Calculated properties

With DFT-HSE06, we obtain for rock-salt BaO [Fm-3m] (+3% shear strain between [001] and [110]) (remark: doubtful) a hole conductivity effective mass (directional harmonic mean) of 0.963 m_0. Calculations on SiGeO4 [P2_1] with DFT-PBEsol yield a volume of 14.7 A^3/atom. Calculations on Mn5Co6Ge [Immm] ([001] axis strained uniaxially by -1%) with PET-OMat-S (machine-learned potential) yield a strain energy Es of 0.975 meV atom⁻¹ and a σ_uniaxial (tensile > 0) of -2.640 GPa. Calculations on CoCu [Pm-3m] with DFT-r2SCAN (remark: doubtful: it includes the strain energy of another functional's geometry) yield a relative total energy (Amm2 phase taken as zero) of 197.5 meV atom⁻¹. Calculations on monoclinic Ba2BiTaO6 (+3% (010) biaxial strain) with MACE-MPA-0 (machine-learned potential) yield a strain energy Es of 19.16 meV atom⁻¹ and an average in-plane stress (σxx + σyy)/2 (tensile > 0) of 5.985 GPa. Calculations on Mg3Sc4Al [P4/mmm] with WC yield a computed band-gap energy of 0.00 eV. With DFT-r2SCAN, we obtain for Al2NP [R3m] an enthalpy of formation of -0.83 eV/atom. With DFT-PBEsol, we obtain for CoFe [P-3m1] an elastic stiffness constant C13 of 118.5 GPa, an elastic stiffness constant C33 of 430.8 GPa, an elastic stiffness constant C44 of 97.19 GPa, a largest local magnetic moment (spin contribution) of 2.707 Bohr magnetons, a Poisson's ratio (Voigt–Reuss–Hill average) of 0.290 and a polycrystalline longitudinal elastic wave velocity vl of 6.536 km s⁻¹. In experiments on Fe0.5Co0.5 (alloy), the ordered moment is 2.9 μB (for Fe, neutron diffraction). With DFT-HSE06, we obtain for Ba2TaPbO6 [P4/mmm] a K0 of 118 GPa. With OFR2, we obtain for CaAu2Si2 [I4/mmm] an average DOS within approximately ±0.2 eV of the Fermi level of 0.276 states/eV per atom. With DFT-HSE06, we obtain for wurtzite ZnS [P6_3mc] a volume of 20.0 A^3/atom. Experimentally, ZnS (P63mc) has a volume of 19.81 Å³/atom (diffraction). With DFT-r2SCAN, we obtain for TiNb6In [Amm2] (at 1.5 GPa) an a-axis length of 3.361 Å, a lattice parameter b of 9.271 Å, a c-axis length of 9.292 Å, a calculated density of 8.259 g/cm^3, a mean nearest-neighbour distance of 2.811 Å and a minimum first-shell coordination distance d_min of Ti of 2.757 Å. With DFT (LDA), we obtain for Mg3Cd3Se2Te4 [P3m1] an electron effective mass m* of 0.11 m_0. With DFT-HSE06, we obtain for In4AuSb5 [R-3m] (keeping the In4GaSb5 lattice) (remark: doubtful) an average DOS within approximately ±0.2 eV of the Fermi level of 0.443 states/eV per atom. Calculations on Li2Ta2SeS3 [P3m1] with DFT-PBEsol yield a K0 of 87 GPa. With SCAN+rVV10, we obtain for Nb4Ru2Mo3 [P-3m1] a computed band-gap energy of 0.00 eV. Calculations on CrPd2 [P2_1/m] (+2.4% (001) biaxial strain) with DFT-PBEsol yield a total magnetic moment per atom of 0.00 μB/atom. Calculations on SnSiO4 [P312] (-3% (0001) biaxial strain) with rigid-ion Morse (force field) yield a strain energy Es of 15.61 meV atom⁻¹ and an average in-plane stress (σxx + σyy)/2 (tensile > 0) of -3.808 GPa. With DFT-PBEsol, we obtain for Be3HgTe4 [P-43m] an enthalpy of formation of -0.24 eV/atom. With DFT-r2SCAN, we obtain for CaZrWO6 [P312] a G_VRH of 53.12 GPa, a Hill-averaged Young's modulus of 137.3 GPa, an elastic stiffness constant C11 of 263.1 GPa, an elastic stiffness constant C12 of 135.3 GPa, an elastic stiffness constant C13 of 58.28 GPa and an elastic stiffness constant C33 of 105.8 GPa. Calculations on Ni2SSe2 [R-3m] with r2SCAN+rVV10 (remark: doubtful: it includes the strain energy of another functional's geometry) yield an enthalpy of formation of -0.31 eV/atom. Calculations on KAlSe2 [I-42d] (under 8 GPa) with DFT-PBEsol yield a volume of 22.6 A^3/atom. Calculations on Cr2TaMoC4 [Pmm2] (Pmm2 configuration, 44% heteroatomic pairs) with PET-OMat-S (machine-learned potential) yield a volume of 9.6 A^3/atom. With DFT-r2SCAN, we obtain for MoCu3S4 [Ima2] a volume of 18.8 A^3/atom.